Computed values

According to r2SCAN+D4, Si2Se in No. 63 has an atomic volume of 23 Å3/atom.
At the r2SCAN meta-GGA level, Y2Ge5 in No. 59 shows an atomic volume of 21 Å3/atom.
At the r2SCAN meta-GGA level, CuSe2 in Pa-3 shows an atomic volume of 19 Å3/atom. In experiments on CuSe2 (Pnnm), the volume is 20.40 Å³/atom (diffraction).
According to r2SCAN meta-GGA, Rh2Ta in No. 62 has an atomic volume of 15 Å3/atom.
According to r2SCAN+U, Li3Mn3Ti2O10 in P-1 has an atomic volume of 10 Å3/atom.
According to r2SCAN meta-GGA, Cs3GeTe3 in C2/c has an atomic volume of 46 Å3/atom. When it is measured, the volume is 43.44 Å³/atom (diffraction).
According to r2SCAN meta-GGA, ordered Cu2Te2.5Se0.5 in No. 59 has an atomic volume of 24 Å3/atom.
According to HSE06 hybrid DFT, beta-CuSCN in R3m has an atomic volume of 18 Å3/atom. Experimentally, CuSCN (Pbca) has a volume of 16.53 Å³/atom (diffraction).
At the GGA-PBEsol level, Hf4SiN3 in No. 194 shows an atomic volume of 13 Å3/atom.
At the r2SCAN+rVV10 level, SiTeS in C2/m shows an atomic volume of 30 Å3/atom.
At the r2SCAN meta-GGA level, ordered Hf0.5Ti0.5O2 in No. 18 shows an atomic volume of 11 Å3/atom.
According to r2SCAN+rVV10, Bi2O2Se in No. 139 has an atomic volume of 18 Å3/atom. As measured, it has a volume of 18.49 Å³/atom (diffraction).
At the r2SCAN meta-GGA level, Al4AuCeGe2 in No. 166 shows an atomic volume of 21 Å3/atom.
According to r2SCAN meta-GGA, Mg3BN3 in No. 185 (non-spin-polarized) has an atomic volume of 12 Å3/atom. As measured, Mg3BN3 (P63/mmc) has a volume of 12.46 Å³/atom (diffraction).
According to r2SCAN+rVV10, In2MgPm in No. 225 has an atomic volume of 25 Å3/atom.
At the r2SCAN+rVV10 level, orthorhombic SnSrO3 in No. 62 shows an atomic volume of 13 Å3/atom. Experimentally, it has a volume of 13.13 Å³/atom (diffraction).
At the r2SCAN meta-GGA level, Cu3Ni2Ba in No. 63 shows an atomic volume of 16 Å3/atom.
At the r2SCAN+rVV10 level, NbCrGe in P-62m (no spin) shows an atomic volume of 14 Å3/atom.
At the HSE06 hybrid DFT level, Nb3NaO6 in No. 71 shows an atomic volume of 12 Å3/atom.
According to r2SCAN meta-GGA, HfSc2N2 in No. 166 has an atomic volume of 14 Å3/atom.
At the r2SCAN+rVV10 level, Sn3WP6O24 in No. 146 shows an atomic volume of 14 Å3/atom.
At the r2SCAN meta-GGA level, Li3ScO3 in R-3 shows an atomic volume of 10 Å3/atom.
At the r2SCAN meta-GGA level, matlockite-type SrBrF shows an atomic volume of 22 Å3/atom.
At the r2SCAN meta-GGA level, Cd11Sr3 in No. 71 shows an atomic volume of 26 Å3/atom.
At the r2SCAN+rVV10 level, BiSbSeBr in No. 166 shows an atomic volume of 32 Å3/atom.
According to r2SCAN meta-GGA, Ga3ZnLa in No. 107 has an atomic volume of 20 Å3/atom.
According to r2SCAN meta-GGA, Li3SbO4 in No. 13 has an atomic volume of 9 Å3/atom. In the lab, Li3SbO4 (P2/c) shows a volume of 9.49 Å³/atom (293 K, diffraction).
According to r2SCAN meta-GGA, Ag2SrO2 in No. 141 has an atomic volume of 17 Å3/atom.
At the r2SCAN meta-GGA level, CrHo3O6 in No. 148 shows an atomic volume of 13 Å3/atom.
According to r2SCAN meta-GGA, GaNiNb4 in No. 124 has an atomic volume of 16 Å3/atom.
According to r2SCAN+rVV10, SnPt4Pd4 in No. 139 has an atomic volume of 15 Å3/atom.
According to HSE06 hybrid DFT, BeAg2GeO4 in No. 7 has an atomic volume of 12 Å3/atom.